DFT results

fluorite-type SiO₂ by GW (G0W0@PBE) -> theoretical smallest direct gap 3.519 eV; vs experiment: SiO2 (P42/mnm): optical gap 8.75 eV (single crystal, 290 K, optical absorption threshold)
monoclinic Ta₂NbVO₁₀ [#6] by GGA-PBE -> formation energy per atom -2.7 eV atom⁻¹
hexagonal MnSb [#194] by GGA-PBEsol (remark: doubtful) -> D(E) averaged from about 0.2 eV below to about 0.2 eV above EF 0.646 states/eV per atom, avg. Fermi velocity vF 3.634 10⁵ m/s
CdZn2Se3 [P3m1], P3m1 order with 33% unlike pairs by GGA-PBE -> atomic volume 26 Å³/atom
Mo [Im-3m], at 4.5 GPa by MS2 -> atomic volume 15 Å³/atom; vs experiment: Mo (Im-3m) at ambient pressure: volume 15.59 Å³/atom (diffraction)
rhombohedral V₄Co₁₁Si₅ [#166] by GGA-PBE -> total magnetic moment per atom 0.7 μB per atom
Sn3SiO8 [Immm] by rigid-ion Morse (force field) -> modulus of rigidity (Hill average) 114.6 GPa, Young's modulus (Voigt–Reuss–Hill average) 294.1 GPa, Poisson's ratio νH in the Hill approximation 0.283, longitudinal sound speed in the polycrystalline material 7.688 km/s, transverse sound velocity vt of the polycrystalline aggregate 4.227 km/s, ΘD (elastic) 629.7 K
ordered Ge₀.₅Sn₀.₅SSe, two-dimensional crystal, biaxial strain ε∥ = -2.4% by GGA-PBEsol -> lowest zone-centre optic mode frequency (negative when imaginary) 77.02 cm^-1
cubic Sn [#221], pressure: 2 GPa by GGA-PBEsol -> unit-cell edge length a 2.993 angstrom, ρ_calc 7.350 g cm⁻³, ⟨dNN⟩ 2.993 angstrom, shortest Sn–neighbor distance in the first coordination shell 2.993 angstrom, distance from Sn to its farthest first-shell neighbor 2.993 angstrom, volume change -3.257 %; vs experiment: Sn (I41/amd) at ambient pressure: density 7304 kg/m³ (293 K)
cubic Ta₂MoHg [#225], pressure: 4 GPa by PET-OMat-S (machine-learned potential) (remark: without LO-TO splitting) -> highest-frequency Γ mode without LO–TO splitting 185 cm^-1
orthorhombic Cs₂PtBr₃F₃ [#42] by r²SCAN (remark: doubtful) -> directional harmonic mean hole mass ⟨1/mh*⟩⁻¹ 1.321 m₀
trigonal IrCuAl₃ [#156], -2.4% (101̄0) biaxial strain by GGA-PBE -> cell parameter along the c axis 4.956 angstrom, ρ_calc 7.365 g cm⁻³, ⟨dNN⟩ 2.452 angstrom, shortest Cu–neighbor distance in the first coordination shell 2.435 angstrom, distance from Cu to its farthest first-shell neighbor 2.886 angstrom, strain along the (101̄0) plane normal 1.784 %